Calculated properties

Q: What does DFT-PBEsol give for Co1 Mn1 P1 (P-62m) (+0.75% axial strain in the [1-100] direction)?
A: The computed VBM–CBM gap is 0.00 eV.

Q: What does DFT-PBEsol give for Ge1 N8 Si5 (Cc) (-1.6% axial strain in the [100] direction)?
A: The computed minimum direct band gap is 4.279 eV.

Task: estimate the DFT-r2SCAN result for Co6 Nb1 Ta1 (P-6m2).
Answer: volume 11.7 Å3/atom

Task: estimate the HSE06@PBE result for Ca4 O1 P2 (I4/mmm) (+0.75% isotropic strain within the (110) plane).
Answer: computed minimum direct band gap 2.440 eV

Task: estimate the DFT-PBE result for Mo3 N4 Nb1 (C2/m) (-0.5% isotropic strain within the (010) plane).
Answer: volume 10.2 Å3/atom

Q: What does GW (G0W0 from PBE) give for S2 Sc2 Se1 (I-4m2) (at 1.5 GPa) (remark: doubtful: the step to a band edge, which was taken from another method's bands, may not hold here)?
A: The computed minimum direct band gap is 1.557 eV.

Q: What does DFT-PBEsol give for Fe2 Mn1 Ni5 (C222)?
A: The magnetic moment per atom is 1.42 Bohr magnetons per atom.

Task: estimate the MACE-MPA-0+D3(BJ) (machine-learned potential) result for MgZnO2 (P3m1).
Answer: polycrystalline shear modulus in the Voigt-Reuss-Hill approximation 42.51 GPa, Hill-averaged Young's modulus 115.4 GPa and relative energy vs. the Pmn21 polymorph 0.37 meV/atom

Task: estimate the LAK result for Cr1 N2 O2 Sc2 (P-6m2).
Answer: DOS near EF (about ±0.2 eV) 0.123 states/eV per atom, spin polarization P close to the Fermi level 42.27 % and maximum atom-resolved spin moment 1.941 μB

Task: estimate the DFT-PBE result for WO3 (Pm-3m).
Answer: volume 14.0 Å3/atom
Experiment gives WO3 (P21/c) a volume of 13.24 Å³/atom (diffraction).

Task: estimate the DFT-PBEsol result for GaAlAsP (Pmm2) (at 1.5 GPa).
Answer: lattice parameter along the a axis 3.908 Å, lattice parameter b 3.911 Å, lattice constant c 5.526 Å, mass density 3.983 g/cc, average distance from each atom to its closest neighbor 2.379 Å and d_min(P–first shell) 2.365 Å

Task: estimate the DFT-PBEsol result for Cd3Zn2S3Se2 (Cm).
Answer: d_min(Se–first shell) 2.433 Å and largest Se–ligand distance in the first coordination shell 2.627 Å

Q: What does DFT (LDA) give for C1 Ge1 Si2 (P3m1)?
A: The DOS near EF (about ±0.4 eV) is 0.188 states/eV per atom.

Q: What does DFT-PBEsol give for Cs3 Cu8 Se6 (C2/m) (-0.5% isotropic strain within the (001) plane)?
A: The lattice parameter along the a axis is 18.69 Å, the lattice parameter b is 3.956 Å, the lattice constant c is 10.39 Å, the mass density is 6.297 g/cc, the average distance from each atom to its closest neighbor is 2.585 Å and the d_min(Cu–first shell) is 2.357 Å.
As measured, Cs3 Cu8 Se6 (C2/m) has a = 19.076, b = 4.078, c = 10.449 Å (diffraction, on the paper's own axes).

Q: What does DFT-PBEsol give for Cd1 P2 Sn1 (R3m) (+1.5% axial strain in the [0001] direction)?
A: The volume is 25.5 Å3/atom.

Task: estimate the vdW-DF2 result for Ni3Sn3Sb (Cm).
Answer: DOS near EF (about ±0.2 eV) 0.620 states/eV per atom

Q: What does rVV10 give for C3 Ge2 Si3 Sn2 (R3m)?
A: The computed VBM–CBM gap is 0.00 eV.

Task: estimate the rVV10 result for Sn3 Te8 Zr1 (P-3m1).
Answer: DOS near EF (about ±0.4 eV) 0.604 states/eV per atom

Task: estimate the PET-MAD-S 1.6 (machine-learned potential) result for Al3 As1 In3 P3 Sb2 (Aem2).
Answer: bulk modulus B 59 GPa

Task: estimate the DFT-r2SCAN result for O6 Pb1 Sb2 (P-31m).
Answer: computed VBM–CBM gap 2.61 eV
In the lab, O6 Pb1 Sb2 (P-31m) shows an optical gap of 3.54 eV (taking the edge as indirect, at an unstated temperature, by diffuse reflectance, on a powder).

Q: What does DFT (LDA) give for Co2 Ir1 (P-3m1) (+1.2% axial strain in the [0001] direction) (remark: not the ground state)?
A: The magnetic moment per atom is 0.95 Bohr magnetons per atom.

Q: What does rev-vdW-DF2 give for α-Sn (Fd-3m)?
A: The Vickers hardness HV from an empirical formula is 2.992 GPa, the polycrystalline longitudinal sound velocity is 3.371 km s⁻¹, the speed of sound (shear waves, polycrystal) is 1.939 km s⁻¹ and the elastic-constant Debye temperature TD is 191.7 K.
In the lab, it shows a Debye temperature of 210 K (gray, calorimetric, low-temperature limit). In the lab, Sn (I41/amd) shows a Vickers hardness of 0.0696 GPa (polycrystal, load 0.49 N, Vickers microhardness), a longitudinal speed of sound of 3320 m/s (298 K, rolled) and a transverse speed of sound of 1670 m/s (298 K, rolled).

Q: What does MACE-MPA-0 (machine-learned potential) give for Ta2NbMoC4 (C2/m) (+1.5% biaxial strain in the (100) plane, other dimensions held)?
A: The energy relative to the unstrained structure is 11.94 meV/atom and the mean in-plane normal stress in the tension-positive convention is 10.97 GPa.

Q: What does DFT-PBEsol give for Ge1 Si1 (F-43m) (with the lattice vectors of SiSn) (remark: without LO-TO splitting)?
A: The ω_max(Γ) is 304 cm^-1.
As measured, Si0.5Ge0.5 (diamond-type random alloy, Fd-3m) has a highest zone-centre phonon of 490 cm⁻¹ (film, 300 K, Raman scattering).